First-principles data

LaScO$_{3}$ (lanthanum scandium oxide) [No. 187], (11$\bar{2}$0) surface, 8.9-Å-thick slab by LDA → calculated electronic band gap 0.66 eV; vs experiment: bulk LaScO3 (Pnma): band gap = 6.0 eV (onset of optical conductivity)
AlNY$_{3}$(110) [No. 63], 13.6-Å-thick slab by LDA → workfunction 2.92 eV
EuH$_{2}$ (europium dihydride) [No. 62], (010) surface, 5.4-Å-thick slab by PBEsol → CBM depth below vacuum 1.59 eV
AgInSe2 [R-3m] by OFR2 → electronic density of states near the Fermi level (within about 0.4 eV) 0.331 states/eV per atom
Cu2P [Fm-3m], (111) surface, 9.4 Å film by MACE-MPA-0 (machine-learned potential) → E$_{surf}$ 0.57 J m-2
GaRuY [No. 187], neutral yttrium-on-gallium antisite defect ($\mathrm{Y_{Ga}}$), 36 atoms per supercell by HSE06 → electronic density of states near the Fermi level (within about 0.4 eV) 0.496 states/eV per atom
C$_{2}$P$_{2}$TiV$_{3}$ [No. 156] by r2SCAN → volume per atom 11.4 Å3/atom
AgCu$_{2}$Sn$_{4}$ [No. 166] by SOGGA (remark: doubtful) → electronic density of states near the Fermi level (within about 0.2 eV) 0.427 states/eV per atom